First-principles data

At the r2SCAN meta-GGA level, HoOF [R-3m] shows a highest spin magnetic moment among all atomic sites of 3.936 μB. At the r²SCAN+rVV10 level, a (001)-oriented CrLaS3 surface [#62] (13.0 Å thick film) shows a highest spin magnetic moment among all atomic sites of 2.925 μB. At the Hartree-Fock level, Br3FrMn [#194] (remark: not the ground state) shows a highest spin magnetic moment among all atomic sites of 4.803 μB. At the r2SCAN meta-GGA level, BaCrF8Sr2 [#2] shows a highest spin magnetic moment among all atomic sites of 3.264 μB. According to MVS, F6MnNi [#148] has a highest spin magnetic moment among all atomic sites of 3.040 μB. According to GGA-PBEsol, BaCrO6Se [#5] has a highest spin magnetic moment among all atomic sites of 1.804 μB. At the DFT-LDA level, α-NiMoO4 [C2/m] shows a highest spin magnetic moment among all atomic sites of 1.482 μB. Measurements on NiMoO4 (C2/m) find an ordered moment of 1.62 μB (for Ni, 1.5 K, neutron powder diffraction). According to DFT-LDA, spinel GeCu2O4 [I41/amd] has a highest spin magnetic moment among all atomic sites of 0.456 μB. As measured, it has an ordered moment of 0.89 μB (for Cu, 2 K, neutron powder diffraction). According to HISS, CrGe2F6 [P-1] has a highest spin magnetic moment among all atomic sites of 3.371 μB. At the vdW-DF-C09 level, the (110) surface of RbKMnF6 [F-43m] (11.8 Å film) shows a highest spin magnetic moment among all atomic sites of 2.597 μB. According to DFT-LDA, In substituting for V in NbVO5 [Pnma] (1 in 4) has a highest spin magnetic moment among all atomic sites of 0.382 μB. At the GGA-PBEsol level, AgCrSe3Sr [#11] shows a highest spin magnetic moment among all atomic sites of 2.910 μB. According to DFT-LDA, RbVP2S7 [C2] has a highest spin magnetic moment among all atomic sites of 2.117 μB. At the r2SCAN meta-GGA level, a (110)-oriented AlMnSi surface [#107] (6.4 Å thick film) shows a highest spin magnetic moment among all atomic sites of 2.826 μB. According to r²SCAN+D3(BJ), O3V [#12] has a highest spin magnetic moment among all atomic sites of 0.824 μB. At the r2SCAN meta-GGA level, CsKUBr6 [F-43m] shows a highest spin magnetic moment among all atomic sites of 2.135 μB. At the r²SCAN+rVV10 level, a (11-20)-oriented BiCl6CsMn surface [#149] (13.7 Å thick film) shows a highest spin magnetic moment among all atomic sites of 4.552 μB. At the HSE06 hybrid DFT level, Sr2OsRhO6 [R-3] shows a highest spin magnetic moment among all atomic sites of 2.078 μB. At the r²SCAN+rVV10 level, Co2Rb2RhS4 [#69] shows a highest spin magnetic moment among all atomic sites of 1.179 μB. At the HSE06 hybrid DFT level, the (010) surface of SrAgVTe3 [P21/m] (4.2 Å film) shows a highest spin magnetic moment among all atomic sites of 2.105 μB. At the r²SCAN+D3(BJ)-ATM level, a neutral Sb vacancy defect (Vac_Sb) (8-fold site) in Mg4RbSb3 [#166] (periodic cell with 32 atoms) shows a highest spin magnetic moment among all atomic sites of 0.058 μB. According to r2SCAN meta-GGA, a (100)-oriented O2V surface [#2] (4.6 Å thick film) has a highest spin magnetic moment among all atomic sites of 0.780 μB. At the EV93 level, a (100)-oriented AlGdO3 perovskite surface (10.6 Å thick film) shows a highest spin magnetic moment among all atomic sites of 6.758 μB. According to HISS, Cu2Cr3TaS8 [P2/m] (remark: not the ground state) has a highest spin magnetic moment among all atomic sites of 2.924 μB.